Calculated properties

r²SCAN+SOC predicts that tantalum on the yttrium site in Al3Y2Si2 (C2/m, monoclinic) (1 out of 8) has an electronic density of states near the Fermi level (within about 0.4 eV) of 0.269 states/eV per atom. vdW-DF3-opt1 gives a neutral B-on-Al antisite (site 1 of 5) in Al5BN3As3 (P3m1) (48-atom cell) an electronic density of states near the Fermi level (within about 0.4 eV) of 0.120 states/eV per atom. HSEsol gives the (100) surface of ZrNb2C2 (Immm) (9.7 Å film) a theoretical VBM–CBM gap of 0.00 eV. HSE06+D3(BJ) gives a neutral germanium interstitial in SnGeS2Se2 (P3m1, trigonal) (24-atom host supercell, chemical potentials taken from the elemental phases) (remark: doubtful: it includes the strain energy of another functional's geometry) an E_f of -0.24 eV. GGA-PBEsol gives magnesium on the calcium site (site 1 of 2) in Al3Ca2Si4 (P2_1, monoclinic) (1 out of 8) an electronic density of states near the Fermi level (within about 0.4 eV) of 0.363 states/eV per atom. HSE predicts that Al substituting for Nb in fergusonite YNbO4 (C2/c) (1 in 4) has a theoretical max. energy gap near E_F of 3.276 eV, a theoretical gap between the highest occupied and lowest unoccupied levels of 1.664 eV, a net spin magnetic moment per cell of 2 Bohr magnetons and a maximum site-projected spin moment of 0.725 Bohr magnetons. As measured, undoped YNbO4 (C2/c) has a band gap of 4.4 eV (transmittance). MS1 gives Al2Ga2S2TeSe3 (P1, triclinic) a direction-averaged hole mass m_h (harmonic mean) of 0.563 m_e. HSE predicts that InCuPdHf (F-43m, cubic) has an electronic density of states near the Fermi level (within about 0.4 eV) of 0.290 states/eV per atom.